formula, space group, case, functional, remark, result, measured
Sr₃PdCu, -, "(010)-oriented film, around 8 Å in thickness, indices relative to the ordered structure's axes, outermost Sr exchanged for Ba", HSE06, doubtful: this k-mesh is coarse for a metal, work function 2.30 eV, -
PdCu4Sb, F-43m, "Pt substituting for Cu, 1 in 16", PBEsol+DMFT, -, largest lasting moment of a d shell in the paramagnet 0.020 μB; largest instantaneous moment of a d shell 0.628 μB, -
orthorhombic ordered Hg₀.₂Zn₀.₈Te, Imm2, "(100) surface, 6.5 Å thick", r2SCAN, -, theoretical smallest direct gap 1.896 eV, -
tetragonal Sc₂FeS₄, I4₁/amd, -, PBEsol, -, density of states within about 0.4 eV of the Fermi level 0.516 states/eV per atom; spin polarisation near the Fermi level -94.96 %; largest spin moment on one atom 3.167 μB, -
rhombohedral Ba₂NH (barium nitride hydride), R3m, "neutral hydrogen self-interstitial, 28-atom supercell", mBEEF, -, theoretical widest gap near the Fermi level 1.650 eV; theoretical gap between filled and empty levels 0.000 eV, -
beta-osmium tetraphosphide, -, -, SCAN, -, theoretical smallest direct gap 1.742 eV, "band gap = 0.6 eV (h, triclinic, powder, 450 to 500 K, thermal gap, twice the resistivity activation energy, resistivity vs temperature)"
Sc6Al2O, Fm-3m, "(111) surface, 15.2 Å film", HSE06, -, work function 3.90 eV, -
orthorhombic Ga₂AlN₂P, Imm2, "(100) surface, 6.8 Å thick", HSE06, -, surface energy 1.01 J/m², -
tetragonal HfPd₄Au₄, I4/mmm, -, PET-MAD-S 1.6 (machine-learned potential), -, bulk modulus 136 GPa, -
tetragonal Ti₄FeNi, P4/mmm, "(101) surface, 11.3 Å thick", HSE06, -, work function 3.30 eV, -
orthorhombic Cd₃ZnSe₃Te, Pmm2, -, vdW-DF3-opt1, -, theoretical widest gap near the Fermi level 0.274 eV; theoretical gap between filled and empty levels 0.274 eV, -
tetragonal CuIn₂PSe₂, I-4m2, "cadmium at the copper position, substituted fraction x = 1/5", r2SCAN+D3(BJ), -, substitution energy 0.16 eV, -
monoclinic Ta₂Mo₃S₁₀, Cm, "two-dimensional crystal, 1-layer", rVV10, -, work function 5.99 eV, -
Ge4Si, I41/amd, "(101) surface, 11.8 Å film, hydrogen-capped", HISS, -, theoretical smallest direct gap 1.808 eV, "Si0.2Ge0.8 (hexagonal (lonsdaleite, 2H) random alloy, P63/mmc): band gap = 0.57 eV (nanostructure, 4 K, photoluminescence)"
triclinic Pd₁₃Si₂, P-1, "germanium at the silicon position, substituted fraction x = 1/4", SevenNet-0 (machine-learned potential), -, substitution energy 0.55 eV, -
rhombohedral SnAs (tin arsenide), R3m, "two-dimensional crystal, layer count 2", rMS-RPBEl, -, ionization potential 4.78 eV, -
orthorhombic BaMg₂Ga₆, Immm, "(100) surface, 8.6 Å thick", r2SCAN+SOC, -, work function 3.70 eV, -
monoclinic CsTaP₂O₈, C2/m, "chlorine at the oxygen position (site 2 of 3), substituted fraction x = 1/24", r2SCAN+rVV10, doubtful: it includes the strain energy of another functional's geometry, substitution energy 3.45 eV, -
rhombohedral Mn₂Fe₄Ni, R-3m, -, MACE-MPA-0 (machine-learned potential), -, lowest optical phonon at the zone centre (negative if imaginary) 58.54 cm⁻¹, -
rhombohedral Sr₂SnPbH₁₂, R-3, -, SevenNet-l3i5 (machine-learned potential), -, volume 12.4 Å³ per atom, -
hexagonal Zr₄InN₃, P6₃/mmc, "oxygen at the nitrogen position (site 2 of 2), substituted fraction x = 1/18", LDA, -, density of states within about 0.4 eV of the Fermi level 0.317 states/eV per atom, -
tetragonal BaZn₂GaP, I4mm, -, r2SCAN, -, lattice constant a 4.529 Å; lattice constant c 10.20 Å, -
Cu2SnBr6, R-3, "sheet, 3 layers", HSE06+D3, -, mean distance to the nearest neighbour 2.410 Å; height between the outermost atoms 16.16 Å; mean spacing of the layers 6.517 Å, -
IrZnGa, P-62m, "neutral Ga vacancy, 27-atom cell, from the pure elements", HSE06, doubtful: it includes the strain energy of another functional's geometry, formation energy 2.16 eV, -